Within PBE+D3(BJ), trigonal Al4Te2SeS (space group P3m1) (at 1 GPa) (remark: doubtful) is found to have a static dielectric constant of 10.0. Within PBE+U, tetragonal Rb5Ni2FeO6 (space group I-42d) is found to have a lattice constant a of 8.682 Å and a lattice constant c of 14.85 Å. Within SCAN, cubic Ba2CoMoO6 (space group Fm-3m) is found to have a density of states within about 0.2 eV of the Fermi level of 0.443 states/eV per atom, a spin polarisation near the Fermi level of -100 % and a largest spin moment on one atom of 2.656 μB. As measured, it has an ordered moment of 2 μB (for Co, 4 K, neutron diffraction). Within PBE+U, hexagonal LiEuPb (space group P6_3mc) is found to have a magnetic moment of 2.43 μB per atom. LaAgSb2 (space group P4/nmm) was studied in PBEsol, where its volume equals 25.5 Å³ per atom. Within PET-MAD-S 1.6+D3(BJ) (machine-learned potential), monoclinic W4Se5Te3 (space group Cm) is found to have a formation energy of -0.40 eV per atom. Within rev-vdW-DF2, monoclinic NbW3S2Se6 (space group Pm) (remark: doubtful: it includes the strain energy of another functional's geometry) is found to have a formation energy of -0.71 eV per atom. Within HSE06@PBE, AlBN2 (space group P3m1) (-2.4% biaxial strain in the (0001) plane, other dimensions held) is found to have a calculated band gap of 5.25 eV. orthorhombic Ti2SiGe (space group Pmmm) (-0.5% biaxial strain in the (001) plane) was studied in PET-OMAD-S (machine-learned potential), where its energy relative to the unstrained cell equals 0.571 meV/atom and its mean in-plane stress, positive in tension equals -1.251 GPa. Within HSE06@PBE, monoclinic GeHf2N4 (space group P2_1/m) is found to have a calculated band gap of 2.59 eV. Within HSE06@PBE, rhombohedral Sn2HfSiO8 (space group R3m) (on the lattice of Sn2GeSiO8) is found to have a calculated band gap of 5.01 eV. cubic AlB3P4 (space group P-43m) (+1% uniaxial strain along [111]) was studied in PBEsol (remark: doubtful), where its mean electronic relative permittivity equals 10.10. Within r2SCAN, orthorhombic yttrium orthoniobate (space group Cmmm) (at 6 GPa) is found to have a volume of 12.8 Å³ per atom. Measurements on YNbO4 (C2/c) at ambient pressure find a volume of 12.36 Å³/atom (diffraction). orthorhombic Nb2RhGa (space group Pmmm) was studied in PET-OMat-S (machine-learned potential) (remark: without LO-TO splitting), where its highest zone-center phonon equals 247 cm⁻¹. Within LDA+U, rhombohedral MgFeO3 (space group R-3) (+2% uniaxial strain along [0001]) is found to have a magnetic moment of 0.80 μB per atom. Within LDA, monoclinic Pt5NiGe2Si2 (space group Cm) (-2% biaxial strain in the (001) plane) is found to have a volume of 14.3 Å³ per atom. rhombohedral ZrTaSiN (space group R3m) was studied in MACE-MPA-0 (machine-learned potential) (remark: without LO-TO splitting), where its highest zone-center phonon equals 343 cm⁻¹. Within LAK, monoclinic scandium orthoaluminate (space group Cm) (-2.4% uniaxial strain along [100]) is found to have a calculated band gap of 3.81 eV. A 2D sheet of Ge3S2Se4 (on the lattice of Sn3S2Se4) was studied in PBEsol, where its mean distance to the nearest neighbour equals 2.544 Å, its height between the outermost atoms equals 2.894 Å and its mean distance from the Ge site to its 6 nearest neighbours equals 2.576 Å. cubic TaTi3C4 (space group P-43m) was studied in GFN1-xTB (tight binding), where its volume equals 12.0 Å³ per atom. rhombohedral Ni4GeSi3 (space group R3) was studied in PET-OMat-S (machine-learned potential), where its formation energy equals -0.32 eV per atom. Within SCAN, tetragonal KNaLi2Se2 (space group P4mm) (+2% biaxial strain in the (001) plane, other dimensions held) is found to have a calculated band gap of 2.64 eV. tetragonal zirconium(IV) oxide (space group P4_2/nmc) (+1% uniaxial strain along [110]) was studied in PBE, where its calculated band gap equals 3.96 eV. As measured, unstrained ZrO2 (tetragonal, P42/nmc) has a band gap of 5.8 eV. monoclinic silicon(IV) oxide (space group C2/c) (-0.75% uniaxial strain along [100]) was studied in GLLB-SC, where its electron effective mass equals 0.58 electron masses. Experimentally, SiO2 (amorphous) has an electron mass of 0.5 m_e (film, tunnelling effective mass, thermally grown thin oxide, Fowler-Nordheim tunnelling). orthorhombic NbSi2C2Sn (space group Imm2) (at 3 GPa) was studied in r2SCAN, where its lattice constant a equals 3.002 Å, its lattice constant b equals 3.062 Å, its lattice constant c equals 18.92 Å, its density equals 5.571 g/cm³ and its mean distance to the nearest neighbour equals 2.041 Å. Within PBEsol, a 2D sheet of tin(II) oxide (+1% uniaxial strain in its plane, at right angles to a shortest lattice vector) is found to have a hole mass (harmonic mean over directions) of 0.909 m_e, an energy relative to the unstrained cell of -0.096 meV/atom and a uniaxial stress, positive in tension of 0.065 N/m. zincblende silver monobromide (+1.5% biaxial strain in the (001) plane) was studied in PBE (remark: without LO-TO splitting), where its highest zone-center phonon equals 97 cm⁻¹. In the lab, unstrained AgBr (Fm-3m) shows a highest zone-centre phonon of 79 cm⁻¹ (290 K, far-infrared reflection). Within PBEsol, rhombohedral Zn2SnSiO6 (space group R3) is found to have a formation energy of -1.89 eV per atom. tetragonal PtCo3CuAl3 (space group P4mm) was studied in PET-OMat-S (machine-learned potential), where its volume equals 12.2 Å³ per atom. orthorhombic BaCaTi2O6 (space group Amm2) (on the lattice of BaSrTi2O6) was studied in PBE (remark: doubtful), where its hole mass (harmonic mean over directions) equals 1.262 m_e. Within LDA, 24R-carborundum (space group R3m) (+0.75% uniaxial strain along [0001]) is found to have a lattice constant a of 3.065 Å, a lattice constant c of 60.63 Å, a density of 3.239 g/cm³, a mean distance to the nearest neighbour of 1.880 Å, a shortest distance from Si to its first shell of neighbours of 1.879 Å and a longest distance from Si to its first shell of neighbours of 1.896 Å. Measurements on unstrained SiC (27R, R3m) find a = 3.073, c = 67.86 Å. Measurements on unstrained SiC (hexagonal, P63mc) find a density of 3.17 g/cm³ (single crystal). Within SevenNet-0 (machine-learned potential), orthorhombic Sn2BiTaO6 (space group Pmm2) is found to have a volume of 16.9 Å³ per atom.